Computed values

[r2SCAN+rVV10] ordered InSb0.125As0.875 [F-43m, No. 216]: volume = 28.9 Å³/atom
[r²SCAN] ilmenite-type CuVO3 [R-3, No. 148]: volume = 9.9 Å³/atom
[r²SCAN] Ba3In2O5Cl2 [I4/mmm, No. 139]: volume = 18.9 Å³/atom; vs measured: volume = 18.64 Å³/atom (diffraction)
[r²SCAN] body-centered tetragonal In: volume = 26.3 Å³/atom; vs measured: volume = 25.49 Å³/atom (diffraction)
[r²SCAN] Sr4OS3 [Pmn21, No. 31]: volume = 30.2 Å³/atom
[r²SCAN] MgCdZn2S4 [I-4]: volume = 21.7 Å³/atom
[r²SCAN] Hf2TcIn intermetallic [P4/mmm, No. 123]: volume = 19.4 Å³/atom
[r²SCAN] HfNi2Al5 [I4/mmm]: volume = 14.3 Å³/atom
[r²SCAN] barium magnesium oxide (Ba2MgO3) [P-3m1, No. 164]: volume = 16.9 Å³/atom
[r²SCAN] orthorhombic CaHfO3 [Pnma]: volume = 12.7 Å³/atom
[r2SCAN+rVV10] Zn2PN3 [Cmc21, No. 36]: volume = 10.4 Å³/atom
[r²SCAN] Y2Ga7 intermetallic [P-3m1, No. 164]: volume = 18.9 Å³/atom
[r2SCAN+rVV10] ordered Ta0.75Nb0.25 [P4/mmm, No. 123]: volume = 17.9 Å³/atom
[r²SCAN] thorium germanide (Th2Ge) [I4/mcm, No. 140]: volume = 28.0 Å³/atom
[r2SCAN+rVV10] strontium phosphide (SrP3) [C2/m, No. 12]: volume = 22.1 Å³/atom
[r²SCAN] Fe3Ni12Zn intermetallic [P4/mmm, No. 123]: volume = 10.9 Å³/atom